Calculated properties

Within PET-OMat-S (machine-learned potential), Sc2SeTe2 (space group P-6m2) is found to have a compression modulus of 50 GPa.

An ultrathin sheet of Sn4S5Se3 was studied in revPBE (remark: doubtful), where its ionization energy equals 6.08 eV.

tetragonal TlInTe2 (space group I4/mcm) was studied in PET-OMat-S (machine-learned potential), where its volume per atom equals 34.9 Å3/atom. Measurements on TlInTe2 (I4/mcm) find a volume of 32.38 Å³/atom (diffraction).

Within DFT (LDA), monoclinic WO3 (space group P2_1/c) is found to have a computed maximum bandgap in the neighbourhood of the Fermi energy of 1.400 eV and a computed E_LUMO − E_HOMO of 1.400 eV. When it is measured, the band gap is 2.7 eV.

Cu2O(111) surface (space group Pn-3m) (film thickness 5.0 Å) was studied in DFT-HSE06, where its electron affinity (EA) equals 4.07 eV. Measurements on Cu2O (cuprite, Pn-3m) find an electron affinity of 3.1 eV (300 K, approximate).

Nb3CN2 (space group P-6m2) was studied in SevenNet-l3i5 (machine-learned potential), where its compression modulus equals 309 GPa.

Within DFT-PBE, a neutral O vacancy (site 2 of 2) in Li2TaNbO6 (space group R3) (40-atom cell, from the pure elements) is found to have a ΔE_f of 6.13 eV.

Within DFT-PBE, rhombohedral LiNbO3 (space group R3c) is found to have a volume per atom of 10.9 Å3/atom. When LiNbO3 (R3c) is measured, the volume is 10.63 Å³/atom (293 K, diffraction).

A Ga substitutional on Sn in β-Sn3N4 (1 in every 12 substituted) was studied in DFT-r2SCAN, where its substitution energy E_sub equals 0.38 eV.

Within DFT-PBEsol, InAl3N4(11-20) surface (space group P3m1) (film thickness 6.4 Å) is found to have an ionization energy of 5.50 eV.

ScInN2 (space group R-3m) was studied in PET-OMAD-S (machine-learned potential), where its lowest q = 0 optical phonon frequency ν_opt (minus sign if imaginary) equals 145.9 1/cm.

Within DFT-PBEsol, TiMo2RuN2(100) surface (space group Imm2) (film thickness 8.3 Å) is found to have an average DOS within approximately ±0.2 eV of the Fermi level of 0.585 states/eV per atom.